Computed values

At the HSE06 hybrid DFT level, Ba₃Mn₂O₈ (#166) shows a volume of 15.6 Å³ per atom. In experiments on Ba3Mn2O8 (R-3m), the volume is 15.53 Å³/atom (295 K, diffraction). According to HSE06 hybrid DFT, Al4SnC4 (P63mc) has a volume of 12.4 Å³ per atom. At the r²SCAN+rVV10 level, HoTe₆Tl₉ (#87) shows a volume of 32.4 Å³ per atom. According to r2SCAN meta-GGA, C₂GaNb₄ (#63) has a volume of 13.9 Å³ per atom. According to DFT (PBEsol), C₄NbZr₄ (#87) has a volume of 13.7 Å³ per atom. At the r2SCAN meta-GGA level, LiNbO₆Pr₂ (#14) shows a volume of 12.7 Å³ per atom. According to r²SCAN+rVV10, CoGaLa₂O₆ (#148) has a volume of 11.2 Å³ per atom. At the r²SCAN+rVV10 level, CaSc2O4 (Fd-3m) shows a volume of 13.2 Å³ per atom. In the lab, CaSc2O4 (Pnma) shows a volume of 12.20 Å³/atom (diffraction). According to DFT (PBEsol), C15 Ir₂Y has a volume of 17.5 Å³ per atom. Measurements on it find a volume of 17.75 Å³/atom (diffraction). At the r²SCAN+U+rVV10 level, Ca3Mn2O7 (Cmc21) shows a volume of 11.0 Å³ per atom. In the lab, it shows a volume of 11.10 Å³/atom (298 K, diffraction). At the r2SCAN meta-GGA level, ordered Hg₀.₇₅Cd₀.₂₅Te (#215) shows a volume of 35.4 Å³ per atom. According to r2SCAN meta-GGA, inverse spinel Ga₂MgO₄ (#74) has a volume of 10.1 Å³ per atom. According to r2SCAN meta-GGA, NiP₂Ti (#62) has a volume of 13.2 Å³ per atom. At the r2SCAN meta-GGA level, CdCu₂S₃SeSn (#8) shows a volume of 22.0 Å³ per atom. At the r2SCAN meta-GGA level, B₆Ba (#221) shows a volume of 11.1 Å³ per atom. As measured, it has a volume of 11.11 Å³/atom (diffraction). According to r²SCAN+rVV10, As₁₆In₈Mg₄ReSn₃ (#119) has a volume of 27.3 Å³ per atom.